Calculated properties

According to DFT (PBE), TaLiO3 (C2/m) (remark: doubtful: it includes the strain energy of another functional's geometry) has a formation energy per atom of -2.7 eV atom⁻¹. As measured, TaLiO3 (rhombohedral, R3c) has a formation enthalpy of -1416 kJ/mol, or -2.935 eV/atom (powder, 298 K, oxide melt solution calorimetry with thermochemical cycle).